Computed values

We ran HSE06@PBE on a (11-20)-oriented surface of Cs₂FI (R-3m) (t_film = 4.8 Å) and found that its calculated E_g is 4.46 eV.
In experiments on Ba2As2Se5 (P21), a = 9.476, b = 12.36, c = 10.042 Å (monoclinic Ba2As2Se5 type, single crystal, 293 K, single-crystal XRD, on the paper's own axes). We ran GGA-PBE on Ba2As2Se5 (P21) and found that its a-axis length is 9.513 Å, its cell length b is 12.59 Å and its unit-cell parameter c is 10.25 Å.